With r2SCAN+rVV10, we obtain for rhombohedral Be₄OF₆ in R3, no. 146 a ρ_calc of 2.79 g cm⁻³, an energy relative to competing phases of 53 meV per atom and a cohesive energy of 5.54 eV per atom.

With r²SCAN, we obtain for rhombohedral SiOS in R3̄, no. 148 a formation enthalpy of -1.83 eV per atom.

Calculations on orthorhombic Y₂Pt₃Si in Cmce, no. 64 with r²SCAN yield a ρ_calc of 11.40 g cm⁻³, an energy relative to competing phases of 57 meV per atom, a cohesive energy of 6.24 eV per atom and a N(EF) of 0.50 per eV per atom.

Calculations on cubic Cs₂GeI₆ in Fm3̄m, no. 225 with HSE yield a calculated band gap of 0.60 eV.

Calculations on rhombohedral YCo₃ in R3̄m, no. 166 with GGA-PBE yield a max. atomic moment of 1.53 Bohr magnetons, a volume magnetization μ0M of 0.71 T, an absolute value of the spin polarization at EF of 67 % and an energy of the lowest non-ferromagnetic order relative to the ferromagnetic state of 42 meV per magnetic atom. Experiment gives it an ordered moment of 0.8 μB (single crystal, for Co, polarised neutron diffraction) and a saturation moment per atom of 0.38 μB (crystalline, average Co moment).

Calculations on NiAs-type TiAs with GGA-PBE yield a volume per atom of 17.8 A^3/atom.

With r²SCAN, we obtain for cubic Li₂CoS₂ in F4̄3m, no. 216 a calculated Eg (direct) of 1.36 eV.

Calculations on orthorhombic Sr₃Co₂O₆ in Imm2, no. 44 with r2SCAN+U yield a ρ_calc of 5.29 g cm⁻³.